Simulation summary

NiSb (space group P6_3/mmc), B4-type starting model | DFT (PBEsol) | volume: 20.4 A^3/atom
Li4O10Si2TiZr (space group P4mm), -1.2% (001) biaxial strain | LAK | volume: 10.6 A^3/atom
Pb3SnTe4 (space group R3m) | optB88-vdW | volume: 36.6 A^3/atom
ordered In0.25Al0.75P (space group Pm) | DFT (r2SCAN) | volume: 21.7 A^3/atom
MgYGaSnN4 (space group Pm) | DFT (r2SCAN) | volume: 14.2 A^3/atom
MoSnTe4 (space group P2/m) | rev-vdW-DF2 | volume: 28.7 A^3/atom
C6Hf5Zr (space group C2/m) | PW91 | volume: 12.7 A^3/atom
NbO6RuSr2 (space group C2/m), -0.8% (001) biaxial strain | DFT (PBEsol) | volume: 12.3 A^3/atom
Au2Pr2Sn (space group P4/mbm) | DFT (PBEsol) | volume: 24.3 A^3/atom
GaO4P (space group I-4) | PBE+D4 | volume: 14.3 A^3/atom; vs measured: GaO4P (P3121): volume = 12.74 Å³/atom (293 K, diffraction)
C5Nb4V (space group R-3m), under an applied pressure of 2 GPa | DFT (PBEsol) | volume: 10.5 A^3/atom
CNbSiSn (space group P3m1) | MACE-MPA-0 (machine-learned potential) | volume: 17.1 A^3/atom